Simulation summary

| Crystal | Symmetry | Case | Method | Remark | Result | experimental value |
|---|---|---|---|---|---|---|
| Al3N2Sb | I-4m2 | - | HSE06 | - | D(E) averaged from about 0.2 eV below to about 0.2 eV above E$_{F}$ 0.289 states/eV per atom | - |
| Cs$_{6}$H$_{4}$IBr | C2/m | - | r²SCAN | - | E$_{form}$ -0.82 eV per atom | - |
| Bi4SOSe2Cl4 | Cm | +4.5% uniaxial strain along [001] | r2SCAN+D3(BJ) | - | distance from Bi to its farthest first-shell neighbor 3.222 Å; mean lateral strain ε$_{lat}$ -1.069 % | - |
| CrPt$_{5}$ | P-62m | - | PBEsol | not the ground state | D(E) averaged from about 0.2 eV below to about 0.2 eV above E$_{F}$ 1.418 states/eV per atom; spin polarisation near the Fermi level 53.36 %; VRH shear modulus G 70.81 GPa; Young's modulus E in the Hill approximation 194.7 GPa; single-crystal elastic constant C11 402.6 GPa; single-crystal elastic constant C12 203.2 GPa | - |
| anatase (TiO$_{2}$) | - | - | GFN1-xTB (tight binding) | - | atomic volume 10.2 Å^3/atom | volume 11.35 Å³/atom (298 K, diffraction) |
| MgCd$_{2}$HgSe$_{4}$ | P3m1 | - | HISS+SOC | - | computed band-gap energy 1.39 eV | - |
| Sr$_{2}$TlTaO$_{6}$ | Fm-3m | - | HSE06 | - | E$_{form}$ -2.41 eV per atom | - |
| WMo2STe3Se2 | Cm | -1.5% biaxial strain in the (001) plane | r2SCAN+rVV10 | - | computed E$_{g}$ (direct) 1.468 eV | - |
| Ca$_{2}$La$_{4}$CoNi$_{3}$ | Cm | biaxially strained by -1% in the (001) plane | vdW-DF3-opt1 | - | computed band-gap energy 0.00 eV | - |
| Na$_{3}$BrI$_{2}$ | I4/mmm | - | HSE06 | - | computed band-gap energy 4.74 eV | - |
| Ti$_{4}$AuAsO$_{2}$ | P-6m2 | - | r2SCAN+rVV10 | doubtful: it includes the strain energy of another functional's geometry | E$_{form}$ -1.64 eV per atom | - |
| HfPt2In | P4/mmm | - | PBEsol | without LO-TO splitting | maximum zone-center phonon frequency (no LO-TO splitting) 166 1/cm | - |
| MgCd$_{3}$S$_{2}$Se$_{2}$ | R3m | P = 3 GPa | HISS | - | computed E$_{g}$ (direct) 2.303 eV | - |
| TiTa$_{2}$V$_{3}$C$_{3}$ | P3m1 | - | PBEsol | - | E$_{form}$ -0.55 eV per atom | - |
| CaLa$_{2}$Zn | P4/mmm | - | r²SCAN | - | computed band-gap energy 0.00 eV | - |
| PdAuZn | I4mm | - | LAK | - | E$_{form}$ -0.34 eV per atom | - |